When titanium(IV) oxide (TiO2) (P6_222, no. 180) (+2% biaxial strain in the (10-10) plane) is calculated with DFT-PBE (remark: without LO-TO splitting), the highest-frequency Γ mode without LO–TO splitting is 946 1/cm. Experiment gives unstrained TiO2 (rutile, P42/mnm) a highest zone-centre phonon of 826 cm⁻¹ (single crystal, B2g mode).
We ran DFT-PBE on a sheet of TiSn2Se6 (-3% uniaxial strain along a shortest lattice vector) and found that its E_strained − E_unstrained is 6.854 meV atom⁻¹ and its 2D uniaxial stress σ (positive in tension) is -1.831 N/m.
When SnZn3O4 (P3m1) (at 4 GPa) is calculated with DFT (r2SCAN), the calculated E_gap is 0.00 eV.
When pyrochroite H2MnO2 (P-3m1) is calculated with rev-vdW-DF2 (remark: not the ground state), the G_VRH is 30.44 GPa, the VRH Young's modulus is 76.37 GPa, the elastic tensor component C11 is 131.0 GPa, the elastic tensor component C12 is 55.33 GPa, the elastic tensor component C13 is 21.43 GPa and the elastic tensor component C33 is 59.24 GPa.
We ran CHGNet 0.3.0+D3(BJ) (machine-learned potential) on Mg3SeTe2 (P3m1, no. 156) and found that its V/N is 30.3 A^3/atom.
We ran RPBE on zincblende copper monochloride (F-43m, no. 216) (+2% uniaxial strain along [001]) (remark: without LO-TO splitting) and found that its highest-frequency Γ mode without LO–TO splitting is 107 1/cm. In experiments on unstrained CuCl (F-43m), the highest zone-centre phonon is 166 cm⁻¹ (4.2 K, inelastic neutron scattering).
When gallium monophosphide (GaP) (R-3m, no. 166) is calculated with DFT-PBE (remark: doubtful), the low-frequency dielectric constant is 14.0. In experiments on GaP (zincblende, F-43m), the static permittivity is 11.1 (298 K).
When hexagonal cadmium(II) selenide is calculated with PET-OMat-S+D3(BJ) (machine-learned potential), the V/N is 28.7 A^3/atom. Measurements on it find a volume of 28.05 Å³/atom (diffraction).
We ran WC on MoTaW2 (P2/m, no. 10) and found that its mean density of states in a window of roughly ±0.2 eV centred on E_F is 0.376 states/eV per atom and its ⟨v_F⟩ is 7.744 10⁵ m/s.
When barium selenate (BaSeO4) (F-43m, no. 216) is calculated with DFT-PBEsol, the a-axis lattice constant is 7.571 angstrom, the crystal density is 4.291 g/cc and the nearest-neighbor distance averaged over all atoms is 1.904 angstrom.
We ran DFT-PBE on half-Heusler TiPtSn (F-43m) and found that its m_h* (harmonic average over directions) is 0.740 m0.
We ran DFT (LDA) on GeO8SiZr2 (R3m, no. 160) (at 3 GPa) and found that its calculated E_gap is 4.60 eV.